Simulation summary

Al2CuNi [P4/mmm] was studied in PBEsol, where its θ_D from elastic constants equals 490.6 K.
Ba2ZrTiO6 [P4/mmm] (-1.5% biaxial strain in the (001) plane) was studied in PBE, where its hole conductivity effective mass (directional harmonic mean) equals 1.138 m_0.
BiC2V [P63mc] was studied in PET-OMAD-S+D3(BJ) (machine-learned potential) (remark: doubtful: it relaxed to a cell whose proportions differ from the given one's by over 8%), where its ΔH_f equals 0.98 eV per atom.
AlF5Ni [C2/m] (biaxial ε_∥ = -0.8%, (001) plane) was studied in PBEsol, where its cell parameter a equals 6.992 Å, its unit-cell parameter b equals 7.393 Å, its lattice constant c equals 3.472 Å, its calculated density equals 3.851 g/cm³, its average nearest-neighbor distance ⟨d_NN⟩ equals 1.804 Å and its shortest Al nearest-neighbour distance equals 1.736 Å.
ReSTe [P-6m2] was studied in PBEsol, where its density of states N(E) averaged over approximately E_F ± 0.2 eV equals 0.845 states/eV per atom and its maximum local spin moment equals 0.000 μ_B.
ordered ZnIn0.5Al1.5O4 [Cm] (-4.5% biaxial (010) strain at constant perpendicular cell length) was studied in PBE, where its average nearest-neighbor distance ⟨d_NN⟩ equals 1.863 Å, its shortest Al nearest-neighbour distance equals 1.784 Å and its maximum distance from Al to its first-shell neighbors equals 2.002 Å.
Sc3Al2InN6 [C2/m] (-1.5% biaxial strain in the (001) plane) was studied in PBEsol, where its E(ε) − E(0) equals 6.988 meV/atom and its average in-plane stress (σ_xx + σ_yy)/2 (tensile > 0) equals -7.247 GPa.
ZnCd2SSe2 [Imm2] was studied in PBE, where its calculated bandgap equals 0.69 eV.
Within r2SCAN, Au2FeO4Sc [C2/m] (biaxial ε_∥ = -1%, (001) plane) is found to have a maximum local spin moment of 4.050 μ_B, an E(ε) − E(0) of 2.166 meV/atom and an average in-plane stress (σ_xx + σ_yy)/2 (tensile > 0) of -2.402 GPa.
When MoS1.5Se0.5 (alloy, P63/mmc) is measured, the optical gap is 1.79 eV (1 layer, photoluminescence). Within PBE+D3(BJ), ordered MoS1.5Se0.5 [P3m1] (+3.6% axial strain in the [1-100] direction) is found to have a calculated bandgap of 0.54 eV.
Nb3O8W [Cmmm] (biaxial ε_∥ = +1.5%, (100) plane) was studied in r2SCAN, where its volume equals 11.9 Å³ per atom.
W4S5Se3 [Pm] was studied in LDA, where its hole conductivity effective mass (directional harmonic mean) equals 0.761 m_0.